First-principles data

Formula & Symmetry & System & Functional & Remark & Result & lab value \\
\hline
orthorhombic CoFe & Cmmm & - & r2SCAN meta-GGA & doubtful: it includes the strain energy of another functional's geometry & formation energy from the elements -0.1 eV per atom & - \\
SnGeSi4 & Cm & +2.4% uniaxial strain along [100] & r2SCAN meta-GGA & - & unit-cell edge length a 11.40 angstrom; b-axis lattice constant 3.969 angstrom; cell length c 13.19 angstrom; mass density 3.380 g/cm³; mean distance to the closest neighbouring atom 2.411 angstrom; shortest Si nearest-neighbour distance 2.349 angstrom & - \\
orthorhombic MgHg$_{3}$ZnTe$_{5}$ & Imm2 & - & DFT (PBEsol) & - & distance from Zn to its farthest first-shell neighbor 2.667 angstrom & - \\
ordered In0.25Ga0.25Al0.5N & P3m1 & - & HSE06@PBE & - & theoretical E$_{g}$ 2.3 eV & - \\
trigonal Zn$_{6}$Te$_{5}$Se & P31m & - & mBJ & - & theoretical minimum direct band gap 2.281 eV & - \\
trigonal Hg$_{2}$SeTe & P3m1 & - & r2SCAN meta-GGA & - & formation energy from the elements -0.2 eV per atom & - \\
K6O2BrI & P4/mmm & - & GW (G0W0 from PBE) & - & theoretical E$_{g}$ 2.0 eV & - \\
Pb2GeGa5 & P3m1 & on the lattice of Sn2GeGa5 & optB88-vdW & - & theoretical E$_{g}$ 0.0 eV & - \\
S & C2/m & - & PW91 & - & cell volume per atom 19 Å3/atom & S (Fddd): volume 25.52 Å³/atom (diffraction) \\
BiTeCl & - & 2D sheet, uniaxial Δa/a$_{0}$ = +1.6% at fixed transverse dimensions, with a the shortest lattice vector & HSE06+D3(BJ) & - & theoretical minimum direct band gap 2.439 eV & - \\
Al4TeSeP2 & Fmm2 & at 3 GPa & DFT (PBEsol) & - & distance from Al to its farthest first-shell neighbor 2.647 angstrom; volumetric strain -7.045 % & - \\
SnSiGe2 & R3m & +3% biaxial strain in the (0001) plane & PET-OMAD-S (machine-learned potential) & - & E$_{strain}$ 15.96 meV/atom; ⟨σ$_{∥}$⟩ (tension positive) 3.382 GPa & - \\
tetragonal Cu$_{2}$GaAlTe$_{4}$ & I-4 & [100] axis strained uniaxially by +2.4% & DFT (PBE) & - & cell length c 12.04 angstrom; mass density 5.361 g/cm³; mean distance to the closest neighbouring atom 2.625 angstrom; shortest Cu nearest-neighbour distance 2.606 angstrom; distance from Cu to its farthest first-shell neighbor 2.609 angstrom; average transverse strain -0.818 % & - \\
rhombohedral MnGeO$_{3}$ & R3c & biaxial ε$_{∥}$ = -2.4%, (0001) plane & MACE-MPA-0 (machine-learned potential) & - & E$_{strain}$ 15.08 meV/atom; ⟨σ$_{∥}$⟩ (tension positive) -9.566 GPa & - \\
orthorhombic HfZr$_{2}$Ni$_{3}$ & Amm2 & [100] axis strained uniaxially by +3.6% & DFT (PBE) & - & density of states within about 0.4 eV of the Fermi energy 0.804 states/eV per atom; E$_{strain}$ 6.811 meV/atom; longitudinal stress in uniaxial tension (+) or compression (−) 3.487 GPa & - \\
4H-Ge & - & P = 1.5 GPa & DFT (PBE) & - & unit-cell edge length a 4.042 angstrom; cell length c 13.24 angstrom; mass density 5.150 g/cm³; mean distance to the closest neighbouring atom 2.473 angstrom; shortest Ge nearest-neighbour distance 2.470 angstrom; distance from Ge to its farthest first-shell neighbor 2.493 angstrom & Ge (4-layer polytype, P63/mmc) at ambient pressure: a = 3.99, c = 13.107 Å (powder X-ray diffraction refinement); Ge (Fd-3m) at ambient pressure: density 5.33 g/cm³ (300 K, intrinsic) \\
Rb4GaTaF12 & P-3m1 & - & PET-MAD-S 1.6 (machine-learned potential) & - & c$_{44}$ 10.57 GPa & - \\
NbTi3O8 & P2/m & +2% biaxial strain in the (010) plane & MACE-MPA-0 (machine-learned potential) & - & cell volume per atom 11 Å3/atom & - \\
rhombohedral In$_{3}$AlO$_{6}$ & R3 & biaxial ε$_{∥}$ = -0.8%, (0001) plane & SevenNet-l3i5 (machine-learned potential) & - & cell volume per atom 12 Å3/atom & - \\
monoclinic CrVPt$_{2}$Cd$_{2}$ & Cm & - & optB88-vdW & - & net magnetic moment μ 0.0 μB per atom & - \\
Ge4SSe2Te & Pm & +0.5% biaxial strain in the (001) plane & rev-vdW-DF2 & - & cell volume per atom 24 Å3/atom & - \\
Ag5CoSi2O8 & C2 & - & PBE+U & - & unit-cell edge length a 7.634 angstrom; b-axis lattice constant 8.582 angstrom; cell length c 6.913 angstrom; lattice parameter β (conventional cell) 90.30 deg & - \\
trigonal SnGeO$_{4}$ & P-3m1 & biaxial ε$_{∥}$ = +1%, (0001) plane & rVV10 & doubtful & theoretical minimum direct band gap 1.127 eV & - \\
trigonal Ge$_{2}$As$_{2}$Te$_{5}$ & P-3m1 & [11-20] axis strained uniaxially by +2% & rev-vdW-DF2 & - & E$_{strain}$ 2.323 meV/atom; longitudinal stress in uniaxial tension (+) or compression (−) 1.341 GPa & - \\
monoclinic AuIn$_{4}$ & C2/m & biaxial ε$_{∥}$ = +2%, (100) plane & DFT (PBE) & - & theoretical E$_{g}$ 0.0 eV & - \\
Mo$_{2}$SSe$_{3}$ & - & 2D sheet, uniaxial ε = +1% along the shortest lattice translation & SevenNet-0 (machine-learned potential) & without LO-TO splitting & highest Γ-point phonon frequency 384 cm^-1 & - \\
cubic BaSe & Fm-3m & lattice parameters set to BaTe values & DFT (PBE) & - & ε$_{∞}$ (isotropic average) 4.969; directionally averaged long-wavelength refractive index 2.229; double refraction (n$_{e}$ − n$_{o}$) 0.000 & unstrained BaSe (cubic, Fm-3m): refractive index 2.268 (at 589 nm, 298 K); unstrained BaSe (rock-salt, Fm-3m): electronic permittivity 4.97 \\
orthorhombic Co$_{2}$PtNi & Pmmm & - & r2SCAN+rVV10 & - & net magnetic moment μ 1.3 μB per atom & - \\
orthorhombic InAl$_{3}$Sb$_{4}$ & Amm2 & - & HSE06@PBE & - & theoretical minimum direct band gap 1.354 eV & - \\
cuprite Cu$_{2}$O & - & - & DFT (PBEsol) & - & c$_{44}$ 4.09 GPa; VRH Poisson's ratio 0.479; polycrystalline longitudinal elastic wave velocity v$_{l}$ 4.682 km/s; Debye characteristic temperature from elastic data 137.7 K & C44 13.6 GPa (cuprite, 293 K), Poisson's ratio 0.455 (Cu2O type, Hill average from single-crystal elastic constants, ultrasonic pulse), longitudinal speed of sound 4.5 km/s (single crystal), Debye temperature 185 K (cuprite, low-temperature limit) \\
rhombohedral La$_{2}$NP & R-3m & +1% biaxial (0001) strain at constant perpendicular cell length & DFT (PBE) & - & mean distance to the closest neighbouring atom 2.804 angstrom; shortest N nearest-neighbour distance 2.748 angstrom; distance from N to its farthest first-shell neighbor 2.748 angstrom & - \\
tetragonal MnFeCo$_{6}$ & P4/mmm & biaxial ε$_{∥}$ = -1.6%, (110) plane & DFT (PBEsol) & doubtful & ε$_{⊥}$ (normal to the (110) plane) 0.838 % & - \\